TlSnSbBr6 (P312) (-3.6% biaxial strain in the (0001) plane) was studied in DFT-PBEsol, where its volume equals 36.5 Å3/atom.

Co2Ru4NbMo (Pmm2) was studied in DFT-PBEsol, where its volume equals 13.2 Å3/atom.

TiZr3O8 (I-42m) was studied in rigid-ion Morse (force field), where its volume equals 11.2 Å3/atom.

Ta2SrBa3O9 (P-3m1) was studied in DFT-r2SCAN, where its volume equals 15.6 Å3/atom. As measured, Ta2SrBa3O9 (P63/mmc) has a volume of 16.34 Å³/atom (diffraction).

Within DFT-r2SCAN, MnFeO3 (P2_1/m) (at 12 GPa) is found to have a volume of 9.5 Å3/atom.

Within GFN1-xTB (tight binding), B4P3Bi (Amm2) is found to have a volume of 13.8 Å3/atom.

hexagonal close-packed Al was studied in AM05, where its volume equals 16.2 Å3/atom. Measurements on Al (Fm-3m) find a volume of 16.60 Å³/atom (diffraction).

Within GFN1-xTB (tight binding), MoNb7 (I4/mmm) is found to have a volume of 18.5 Å3/atom.

Within DFT-PBEsol, InCoMn2 (F-43m) (remark: doubtful) is found to have a volume of 13.2 Å3/atom.

Within DFT-r2SCAN, pyrite-type SiN2 (uniaxial strain ∥ [001]: -2.4%) is found to have a volume of 7.2 Å3/atom.

Within DFT-PBEsol, Sr4Te3 (R-3m) (-0.8% uniaxial strain along [1-100]) is found to have a volume of 39.4 Å3/atom.

Within DFT-r2SCAN, AlGa2Mn6 (C2/m) is found to have a volume of 14.7 Å3/atom.

Within DFT-PBEsol, Ga2AlAg3S6 (P31c) is found to have a volume of 18.2 Å3/atom.

Sc5AsTe4 (Immm) was studied in DFT-PBEsol, where its volume equals 23.5 Å3/atom.

Sb4AlN3As2 (Cm) was studied in PET-OMAD-S (machine-learned potential), where its volume equals 20.5 Å3/atom.

Within DFT (LDA), TaCr3Cu2S8 (R-3m) (ferromagnetic alignment) is found to have a volume of 16.0 Å3/atom.